formula & symmetry & system & functional & result & experimental value \\
\hline
C$_{7}$H$_{5}$Br$_{2}$NO$_{2}$ & P$\bar{1}$ & at 1.5 GPa & TASK & calculated band gap E$_{g}$ 3.24 eV & - \\
strontium metatantalate & P4/mmm & -1% biaxial strain in the (001) plane & GGA-PBEsol & calculated band gap E$_{g}$ 2.10 eV & unstrained SrTa2O6 (Pnma): band gap = 4.4 eV (powder, diffuse-reflection absorption spectroscopy) \\
Cs$_{2}$Na$_{3}$Br$_{5}$ & C2/m & - & RS-DDH & calculated E$_{g}$ (direct) 6.762 eV & - \\
titanium monocarbide & P$\bar{6}$m2 & - & r²SCAN & density 4.607 g/cm^3; avg. NN distance r$_{NN}$ 2.213 Å; a 3.043 Å; c 2.691 Å; avg. NN distance at the Ti site (6 neighbors) 2.213 Å & TiC (cubic, Fm-3m): density = 4.93 g/cm³ (293 K) \\